Computed values

Sc3TaCo4 (Im-3m) / GGA-PBE / magnetic moment: 0.27 μB per atom
ThCoAl2 intermetallic (Cmcm, no. 63) / r2SCAN meta-GGA / formation energy: -0.45 eV per atom
RbCu2F6 (rubidium copper fluoride) (I41/amd, no. 141) / r2SCAN meta-GGA / spin polarisation of a current along its best direction: 97 % / largest altermagnetic splitting: 0.55 eV / mean altermagnetic splitting: 0.178 eV / lead of the best altermagnetic order over the best other: 11.5 meV per magnetic atom
Ba3CuCoVO8 (Cm, no. 8) / r²SCAN+U / magnetic moment: 0.21 μB per atom
Mg3Sn13 intermetallic (Im-3m, no. 229) / GGA-PBE / volume: 26.8 Å³ per atom
CrVBr6 (chromium vanadium bromide) (Fdd2, no. 43) / r²SCAN+U / formation energy: -1.02 eV per atom
S3Cl (C2/m) / r²SCAN+D3 / formation energy: -0.01 eV per atom
W3O8Cl2 (P6, no. 168) / r2SCAN meta-GGA / computed least direct gap: 2.37 eV
Mn2AlIrO6 (manganese aluminum iridium oxide) (R3, no. 146) / r²SCAN+U / largest atomic moment: 3.93 μB / magnetisation: 0.90 T / size of the spin polarisation at Fermi level: 100 % / lead of parallel spins over the best other order: 50 meV per magnetic atom
BaPtO3 (barium platinum oxide) (P63mc, no. 186) / HSE06 hybrid DFT / computed band gap: 3.73 eV
LiLuBr4 (P2/c) / r²SCAN+rVV10 / formation energy: -1.93 eV per atom
SrEuS2 (strontium europium sulfide) (R-3m, no. 166) / r²SCAN+rVV10 / formation energy: -2.48 eV per atom
K2Ni(CO3)2 (R-3m) / r²SCAN+rVV10 / magnetic moment: 0.00 μB per atom
Li3PO4 (P63mc, no. 186) / r2SCAN meta-GGA / formation energy: -2.57 eV per atom; vs experiment: Li3PO4 (Pmn21): formation enthalpy = -2096 kJ/mol (powder, 298.15 K, evaluated thermochemical data)
Rb2TlLuF6 (rubidium thallium lutetium fluoride) (P21, no. 4) / HSE06 hybrid DFT / computed band gap: 5.17 eV
CuSbCl (P-3m1) / r²SCAN+rVV10 / bulk modulus: 41 GPa